## trigonal TiSnTe₄ (P3m1)
rev-vdW-DF2 results
heat of formation: -0.36 eV atom⁻¹

## Li2PdH4 (I4/mmm)
DFT (PBE) results
heat of formation: -0.30 eV atom⁻¹

## monoclinic YNbO₄ (P2/c), +1.5% biaxial strain in the (010) plane, other dimensions held
DFT (PBE) results
avg. NN distance rNN: 1.992 Å
shortest center-to-vertex distance in the O coordination polyhedron: 1.873 Å
maximum first-shell O–neighbour separation r_max: 1.991 Å

## cubic Pt₃Fe (Pm3̄m), on the lattice of Ni3Fe
DFT-LDA results
magnetic moment per atom: 0.71 μ_B/atom
measured: unstrained Pt3Fe (disordered fcc, Fm-3m): saturation moment per atom 1 μB (disordered by cold working, low temperature)

## cubic Cr₃Si (Pm3̄n), at 4 GPa
optB88-vdW results
electronic density of states near the Fermi level (within about 0.2 eV): 0.700 states/eV per atom

## orthorhombic NbW₃ (Cmmm)
DFT (PBEsol) results
electronic density of states near the Fermi level (within about 0.2 eV): 0.393 states/eV per atom
avg. Fermi velocity vF: 7.460 10⁵ m/s

## Cs2BiSbO4 (P1)
DFT (PBEsol) results
heat of formation: -1.49 eV atom⁻¹

## Cd2SSe (P3m1)
HSE06@PBE results
calculated energy band gap: 1.39 eV

## orthorhombic LiCuGa₂S₄ (Ama2)
PBE+D3(BJ) results
remark: doubtful: it includes the strain energy of another functional's geometry
heat of formation: -0.83 eV atom⁻¹

## orthorhombic CuBiO₂ (Immm), -2.25% biaxial strain in the (010) plane, other dimensions held
DFT (PBEsol) results
mh* (harmonic average over directions): 1.246 m₀
strain energy per atom: 11.85 meV/atom
average in-plane stress (tensile positive): -5.065 GPa

## tetragonal AlB₃N₄ (P4̄m2), -3% biaxial strain in the (110) plane
SCAN results
electron band mass: 0.38 m₀

## cubic ZrO2 (Fm-3m)
r2SCAN meta-GGA results
calculated smallest direct gap: 4.384 eV
measured: ZrO2 (monoclinic, P21/c): smallest direct gap 5.3 eV (electron energy loss spectroscopy)

## 2H graphite (C), +1.12% shear strain between [1-100] and [11-20]
GFN1-xTB (tight binding) results
strain energy per atom: 1.390 meV/atom
shear stress component: 4.653 GPa

## Al2SeS (P-6m2), at 4 GPa
r2SCAN+D3(BJ) results
V/N: 21.2 Å3/atom

## monoclinic Sn₃S₅Se (Cm)
PBE+D3 results
remark: doubtful
electron band mass: 0.37 m₀

## trigonal V₂Mo₂SSe₇ (P3m1)
r2SCAN+rVV10 results
electronic density of states near the Fermi level (within about 0.4 eV): 0.179 states/eV per atom
spin polarization ratio near the Fermi energy: -10.56 %
largest single-site spin moment (m_max): 1.105 μB

## rhombohedral InBAsSb (R3m)
MACE-MPA-0 (machine-learned potential) results
frequency of the lowest Γ-point optical mode (negative values denote imaginary frequencies): 57.98 1/cm

## In2B3As2Sb3 (Cm)
PET-OMat-S (machine-learned potential) results
bulk modulus B: 52 GPa

## rhombohedral ordered AlAs₀.₈Sb₀.₂ (R3m), +1.6% uniaxial strain along [0001]
DFT (PBEsol) results
mh* (harmonic average over directions): 0.262 m₀
strain energy per atom: 2.193 meV/atom
uniaxial stress (tension positive): 1.858 GPa

## rhombohedral Fe₂Co₃Pt₃ (R3̄m)
SevenNet-0 (machine-learned potential) results
C11: 317.3 GPa
C12: 230.6 GPa
C13: 149.9 GPa
C33: 397.9 GPa
C44: 20.31 GPa

## SnSSe (C2)
DFT (PBEsol) results
remark: doubtful
mh* (harmonic average over directions): 0.685 m₀

## trigonal K₂As₂SnS₆ (P3̄), -0.75% uniaxial strain along [11-20]
DFT (PBEsol) results
V/N: 25.1 Å3/atom
measured: unstrained K2As2SnS6 (P-3): volume 25.59 Å³/atom (293 K, diffraction)

## orthorhombic TaNbO₅ (Pmc2₁), -0.75% biaxial strain in the (001) plane
r2SCAN meta-GGA results
V/N: 17.0 Å3/atom

## α-Ga2O3 (R-3c), +1.5% uniaxial strain along [1-100]
HSE06@PBE results
calculated smallest direct gap: 4.486 eV
measured: unstrained Ga2O3 (α (corundum), R-3c): smallest direct gap 5.3 eV

## trigonal In₂AlP₂As (P3m1), -1.5% biaxial strain in the (0001) plane
DFT-LDA results
mh* (harmonic average over directions): 0.148 m₀

## cubic PbTiO₃ (Pm3̄m), at 5 GPa
rev-vdW-DF2 results
calculated smallest direct gap: 1.571 eV

## orthorhombic ordered Sn₀.₂₅Si₀.₇₅ (Fmm2), +1.5% biaxial strain in the (010) plane
DFT (PBE) results
strain energy per atom: 4.356 meV/atom
average in-plane stress (tensile positive): 1.806 GPa

## PbSi3C2Ge2 (Pm)
r2SCAN meta-GGA results
ρ_calc: 5.564 g/cm3
avg. NN distance rNN: 2.049 Å
unit cell dimension a: 5.178 Å
cell parameter along the b axis: 3.633 Å
cell length c: 7.310 Å
cell angle beta (conventional cell): 91.15 degrees

## Li2MnNbO4 (Imma), +1.5% biaxial strain in the (010) plane
DFT (PBE) results
magnetic moment per atom: 0.59 μ_B/atom

## Pt2SSe (P-6m2)
DFT (PBEsol) results
heat of formation: -0.02 eV atom⁻¹

## YZr (P-6m2)
DFT (PBE) results
electronic density of states near the Fermi level (within about 0.2 eV): 1.495 states/eV per atom
avg. Fermi velocity vF: 2.547 10⁵ m/s

## B31 NiSi, +2.4% biaxial strain in the (001) plane
DFT (PBE) results
maximum first-shell Ni–neighbour separation r_max: 2.746 Å
εzz (z normal to the (001) plane): -2.451 %